Within HSE06, a neutral Ge-site vacancy (V_Ge) in YAlGe2O7 in C2 (33-atom cell) is found to have a computed largest E_g near the Fermi energy of 2.027 eV, a computed E_gap (HOMO-LUMO) of 1.917 eV, a net spin magnetization integrated over the cell of 4 Bohr magnetons and a highest spin magnetic moment among all atomic sites of 1.453 Bohr magnetons.
Within WC, Co at the Fe position (Co_Fe) in L21 MnFe2Si (1 in 16) (remark: doubtful: it includes the strain energy of another functional's geometry) is found to have a substitution energy E_sub of -0.21 eV.
Within LDA, AgCd2AlO4 in I-42m is found to have a density of states within about 0.2 eV of the Fermi energy of 0.193 states/eV per atom.
Within MACE-MPA-0 (machine-learned potential), the (010) surface of InAlSb2 in Cm (5.6 Å film) is found to have a surface energy of 0.13 J/m^2.
Ca2NbN3 in C2/c was studied in TPSS, where its reciprocal of the direction-averaged inverse hole effective mass equals 0.562 m₀.
Within WC, Cl at the O position (Cl_O) (site 3 of 6) in Ca7CuPt2O12 in C2 (1 in 24) is found to have a net spin magnetization integrated over the cell of 0.999 Bohr magnetons and a highest spin magnetic moment among all atomic sites of 0.498 Bohr magnetons.
Within optPBE-vdW, a freestanding sheet of TeSe2 in R-3m (3 layers) is found to have an E_vac − E_VBM of 5.79 eV.
Within LDA, a sheet of TiSnSSe3 in Pm (1 layer) is found to have a density of states within about 0.2 eV of the Fermi energy of 0.223 states/eV per atom.
W at the Ta position (W_Ta) (15-fold site) in Ta4Cr3 in Cmmm (1 in 16) was studied in r2SCAN, where its density of states within about 0.4 eV of the Fermi energy equals 0.774 states/eV per atom.
The (110) facet of Ba2SrCa in P4mm (16.9 Å film) was studied in PBEsol, where its density of states within about 0.2 eV of the Fermi energy equals 1.463 states/eV per atom.
Within PBEsol, the (11-20) facet of GdCd2 in P6/mmm (9.8 Å film) is found to have a surface energy of 1.12 J/m^2.
The (100) surface of In2PAs in Pca21 (10.9 Å film) was studied in PET-OMAD-S (machine-learned potential), where its surface energy equals 0.51 J/m^2.
Within PBEsol, the (001) facet of Ti2V3C4 in C2/m (12.7 Å film) is found to have a work function Φ of 3.10 eV.
Within HSE12, a freestanding sheet of AsP3 in Pm (3 layers) is found to have a computed energy gap of 1.65 eV.
Sb at the As position (Sb_As) in GaAlNAs in P2221 (1 in 8) was studied in r2SCAN, where its density of states within about 0.4 eV of the Fermi energy equals 0.139 states/eV per atom.
A neutral Pt-site vacancy (V_Pt) (site 2 of 4) in Zr2Pt9Sn in P4/mmm (24-atom cell) was studied in HSE06, where its density of states within about 0.4 eV of the Fermi energy equals 0.160 states/eV per atom.
Within LDA, the (10-10) facet of Al2O3 in P63/mmc (5.2 Å film) is found to have a computed energy gap of 3.14 eV. Measurements on bulk Al2O3 (R-3c) find a band gap of 9.0 eV.
CoNiAl2 in P4/mmm was studied in HSE06, where its density of states within about 0.4 eV of the Fermi energy equals 0.276 states/eV per atom, its spin polarization ratio near the Fermi energy equals -8.58 % and its highest spin magnetic moment among all atomic sites equals 1.203 Bohr magnetons.
The (110) facet of Sc3BiTe2 in I4/mmm (11.7 Å film) was studied in HSEsol, where its work function Φ equals 3.52 eV.
Within r2SCAN+D3(BJ), a freestanding sheet of Hf2NbTe2 in I4/mmm (2 layers) (remark: doubtful) is found to have a cleaving energy of 0.58 J/m^2.
Within MACE-MPA-0 (machine-learned potential), TiMo11 in Cmmm is found to have a min. optical phonon freq. at Γ (imag. as negative) of 142.9 1/cm.
Ag substituting for Pt in Hf2PtNiSi2 in R3m (1 in 4) was studied in PBEsol, where its substitution energy E_sub equals 3.18 eV.
A neutral Sn-site vacancy (V_Sn) in half-Heusler MgPtSn (24-atom cell, from the pure elements) was studied in r2SCAN (remark: doubtful), where its energy of formation equals 2.68 eV.
Within r2SCAN+rVV10, a neutral Ca-site vacancy (V_Ca) in Ca2Ag3AlSn4 in P-4m2 (30-atom cell, from the pure elements) is found to have an energy of formation of 2.91 eV.
Within EAM (force field), NiPd7Cu2Ag2 in P1 is found to have a mean atomic volume of 14.4 Å³ per atom.
Within HISS, CoPt4Ni4 in I4/mmm is found to have a density of states within about 0.2 eV of the Fermi energy of 0.386 states/eV per atom, a spin polarization ratio near the Fermi energy of -34.78 % and a highest spin magnetic moment among all atomic sites of 2.416 Bohr magnetons.
Within SG4, the (001) surface of CuIn4 in P4/nbm (17.3 Å film) is found to have a work function Φ of 3.78 eV.
A neutral Ge vacancy in Zr3Ti3Ge2Si in P31m (27-atom cell) was studied in r2SCAN, where its density of states within about 0.4 eV of the Fermi energy equals 0.665 states/eV per atom.
Within r2SCAN+SOC, the (100) facet of TaNb2Mo3 in Pmma (9.1 Å film) is found to have a work function Φ of 4.61 eV.
MoRu2Ni2 in I4mm was studied in HISS, where its density of states within about 0.2 eV of the Fermi energy equals 0.744 states/eV per atom.
Within r2SCAN, Pd at the Cu position (Pd_Cu) in YbCuSb in P63/mmc (1 in 8) (remark: doubtful: the average over energy may be far from the value at the Fermi level itself, and can even change the other way) is found to have a density of states within about 0.4 eV of the Fermi energy of 4.980 states/eV per atom.
Within r2SCAN, a neutral Cu antisite on the Ta site (Cu_Ta) (next to 8 Al and 4 Cu) in Ta2CuAl5 in P4/mmm (32-atom cell) is found to have a density of states within about 0.4 eV of the Fermi energy of 0.367 states/eV per atom.